Calculated properties

GGA-PBE predicts that marcasite-type As₂Ru [Pnnm] (P = 16 GPa) (remark: without LO-TO splitting) has a highest-frequency Γ mode without LO–TO splitting of 328 1/cm.
PET-OMat-S (machine-learned potential) predicts that the Ni-Cd-Bi compound NiCdBi₈ [C222] (remark: without LO-TO splitting) has a highest-frequency Γ mode without LO–TO splitting of 136 1/cm.
MACE-MPA-0 (machine-learned potential) predicts that Li2AgAs [Cmcm] (on the lattice of Li2AgSb) (remark: without LO-TO splitting) has a highest-frequency Γ mode without LO–TO splitting of 301 1/cm.
r²SCAN gives CsCl-type MgSc (+2% strain along the [110] axis, no transverse cell relaxation) (remark: without LO-TO splitting) a highest-frequency Γ mode without LO–TO splitting of 271 1/cm.
GGA-PBE gives a sheet of ClITl₂ (+3% equibiaxial in-plane strain) (remark: without LO-TO splitting) a highest-frequency Γ mode without LO–TO splitting of 148 1/cm.
r²SCAN predicts that AlB₂N₂P [P3m1] (remark: without LO-TO splitting) has a highest-frequency Γ mode without LO–TO splitting of 983 1/cm.
GGA-PBE gives the copper aluminum gallium sulfide Cu₂AlGaS₄ [I4̄] ((001) in-plane biaxial strain of -3%, no out-of-plane cell relaxation) (remark: without LO-TO splitting) a highest-frequency Γ mode without LO–TO splitting of 456 1/cm.
GGA-PBE gives a sheet of GeSe (+1.5% equibiaxial in-plane strain) (remark: without LO-TO splitting) a highest-frequency Γ mode without LO–TO splitting of 233 1/cm.
Measurements on unstrained BiO4Sb (C2/c) find a highest zone-centre phonon of 783 cm⁻¹ (powder, Raman). GGA-PBEsol predicts that BiO₄Sb [Cmmm] ((001) biaxial strain, ε = -1.6%) (remark: without LO-TO splitting) has a highest-frequency Γ mode without LO–TO splitting of 714 1/cm.
MACE-MPA-0+D3(BJ) (machine-learned potential) gives CuAu-ordered AlGaN₂ ((001) biaxial strain, ε = -2%) (remark: without LO-TO splitting) a highest-frequency Γ mode without LO–TO splitting of 740 1/cm.
r²SCAN gives Ag₃Br₂Cl [P3̄m1] (remark: without LO-TO splitting) a highest-frequency Γ mode without LO–TO splitting of 168 1/cm.
GGA-PBEsol predicts that Pt2Mo-type Ni₂V [Immm] (+2% [100] uniaxial strain) (remark: without LO-TO splitting) has a highest-frequency Γ mode without LO–TO splitting of 274 1/cm.
SevenNet-0+D3(BJ) (machine-learned potential) gives the rubidium potassium tin oxide RbKSn₂O₃ [R3̄m] ((0001) biaxial strain, ε = +0.5%) (remark: without LO-TO splitting) a highest-frequency Γ mode without LO–TO splitting of 603 1/cm.
Experimentally, unstrained NaH (Fm-3m) has a highest zone-centre phonon of 500.3 cm⁻¹ (powder, zone-centre TO phonon). GGA-PBEsol predicts that the sodium hydride NaH [Fm3̄m] ((001) biaxial strain, ε = -1%) (remark: without LO-TO splitting) has a highest-frequency Γ mode without LO–TO splitting of 554 1/cm.
PET-MAD-S 1.6 (machine-learned potential) gives TaWMo2As4 [Pmm2] (remark: without LO-TO splitting) a highest-frequency Γ mode without LO–TO splitting of 285 1/cm.
MACE-MPA-0 (machine-learned potential) predicts that the magnesium yttrium arsenide Mg₃Y₂As₄ [P4̄3m] (remark: without LO-TO splitting) has a highest-frequency Γ mode without LO–TO splitting of 268 1/cm.
When Al2O3 (corundum, R-3c) at ambient pressure is measured, the highest zone-centre phonon is 751 cm⁻¹ (ceramic, Raman backscattering). rigid-ion Morse (force field) gives alpha-Al2O3 [R-3c] (at 15 GPa) (remark: without LO-TO splitting) a highest-frequency Γ mode without LO–TO splitting of 981 1/cm.
GGA-PBE predicts that a sheet of bismuth selenide Bi₂Se₃ (remark: without LO-TO splitting) has a highest-frequency Γ mode without LO–TO splitting of 177 1/cm.
Experiment gives unstrained BaO3Ti (Amm2) a highest zone-centre phonon of 532 cm⁻¹ (Raman scattering). GGA-PBEsol gives orthorhombic BaO₃Ti ((001) biaxial strain, ε = +2%) (remark: without LO-TO splitting) a highest-frequency Γ mode without LO–TO splitting of 498 1/cm.
GGA-PBE gives the cadmium indium aluminum oxide CdInAlO₄ [R3m] (remark: without LO-TO splitting) a highest-frequency Γ mode without LO–TO splitting of 649 1/cm.
In the lab, unstrained MgO6Pb2Te (Fm-3m) shows a highest zone-centre phonon of 761 cm⁻¹ (powder, Raman). r²SCAN predicts that MgO₆Pb₂Te [Fm3̄m] ((001) biaxial strain, ε = -0.75%) (remark: without LO-TO splitting) has a highest-frequency Γ mode without LO–TO splitting of 779 1/cm.
SevenNet-0 (machine-learned potential) predicts that BaLaZr2O6 [Fm-3m] (remark: without LO-TO splitting) has a highest-frequency Γ mode without LO–TO splitting of 734 1/cm.
Experiment gives O2Zr (monoclinic, P21/c) a highest zone-centre phonon of 753 cm⁻¹ (powder, Raman spectroscopy). GGA-PBE gives anatase-type O₂Zr (remark: without LO-TO splitting) a highest-frequency Γ mode without LO–TO splitting of 596 1/cm.
GGA-PBEsol gives CdZnSSe [Pmm2] (+2.25% biaxial strain in the (100) plane) (remark: doubtful: the result may have an error that comes from the set-up or the analysis; without LO-TO splitting) a highest-frequency Γ mode without LO–TO splitting of 261 1/cm.